We ran PBE on N5 Ti3 Zr2 (C2/m, monoclinic) and found that its ΔHf is -1.70 eV/atom.
We ran PBE on Co1 Ni3 Sn2 V2 (Pn-3m, cubic) and found that its ΔHf is -0.07 eV/atom.
When S3 Sb2 (C2/m, monoclinic) is calculated with PET-OMAD-S+D3(BJ) (machine-learned potential) (remark: doubtful: it relaxed to a cell whose proportions differ from the given one's by over 8%), the ΔHf is -0.37 eV/atom. When S3 Sb2 (Pnma) is measured, the formation enthalpy is -36 kcal/mol (298 K).
We ran PBEsol on As1 K4 P1 Zn1 (R3m, rhombohedral) and found that its ΔHf is -0.40 eV/atom.
When LaLuAl2O6 (I-42m) is calculated with r2SCAN (remark: doubtful: it includes the strain energy of another functional's geometry), the ΔHf is -3.52 eV/atom.
We ran LDA on Sc10InGaN12 (C2/m) (remark: doubtful: it includes the strain energy of another functional's geometry) and found that its ΔHf is -2.16 eV/atom.
When orthorhombic Ca3NAs is calculated with PBE, the ΔHf is -1.09 eV/atom.
We ran SevenNet-l3i5+D3(BJ) (machine-learned potential) on S1 Se1 W1 (Pm, monoclinic) and found that its ΔHf is -0.76 eV/atom.
We ran PBEsol on Ba3 O5 Si1 (I4/mcm, tetragonal) and found that its ΔHf is -3.01 eV/atom.
We ran vdW-DF-cx on Fe3Ni2 (Immm) (remark: doubtful: it includes the strain energy of another functional's geometry) and found that its ΔHf is 0.03 eV/atom.
When AlZrNi2In (Cmmm) is calculated with LDA, the ΔHf is -0.38 eV/atom.
We ran PBEsol on Bi2 Br1 I1 O2 (Pmn2_1, orthorhombic) and found that its ΔHf is -1.08 eV/atom.
When Al3 Ni2 Pt1 (Cmmm, orthorhombic) is calculated with AM05 (remark: doubtful: it includes the strain energy of another functional's geometry), the ΔHf is -0.76 eV/atom.
When Mo1 S2 Se2 Sn1 (Pm, monoclinic) is calculated with PBE+D3(BJ), the ΔHf is -0.37 eV/atom.
We ran LDA on Ba2 Hf3 O12 Sr2 Zr1 (P4mm, tetragonal) (remark: doubtful: it includes the strain energy of another functional's geometry) and found that its ΔHf is -3.92 eV/atom.
We ran LDA on Ge2 V1 (P6_222, hexagonal) (remark: doubtful: it includes the strain energy of another functional's geometry) and found that its ΔHf is -0.25 eV/atom.
We ran PBEsol on chalcopyrite MgSiP2 (I-42d, tetragonal) and found that its ΔHf is -0.42 eV/atom.
When an atomically thin sheet of Bi2 Mn1 S2 Te2 (R3m, rhombohedral) (1 monolayer) is calculated with LDA, the ΔHf is -0.21 eV/atom.
When a sheet of Sb2Se3 is calculated with PBE+D3, the ΔHf is -0.17 eV/atom.
We ran PBE on Hf1 O6 Pb1 Sr1 Ti1 (Pmmm, orthorhombic) (remark: doubtful: it includes the strain energy of another functional's geometry) and found that its ΔHf is -2.83 eV/atom.
We ran r2SCAN on Cd4 Se3 Te5 Zn4 (Pm, monoclinic) and found that its ΔHf is -0.63 eV/atom.
We ran PET-MAD-S 1.6 (machine-learned potential) on N4 Nb1 Ta2 V1 (P3m1, trigonal) and found that its ΔHf is -1.26 eV/atom.
When YTaO4 (P21) is calculated with r2SCAN (remark: doubtful: it includes the strain energy of another functional's geometry), the ΔHf is -3.52 eV/atom. Experiment gives YTaO4 (M' monoclinic, P2/c) a formation enthalpy of -2067 kJ/mol, or -3.571 eV/atom (powder, 298 K, oxide melt solution calorimetry with literature oxide enthalpies).
When Bi1 Ga2 In1 Sb2 (P3m1, trigonal) is calculated with PBEsol, the ΔHf is -0.04 eV/atom.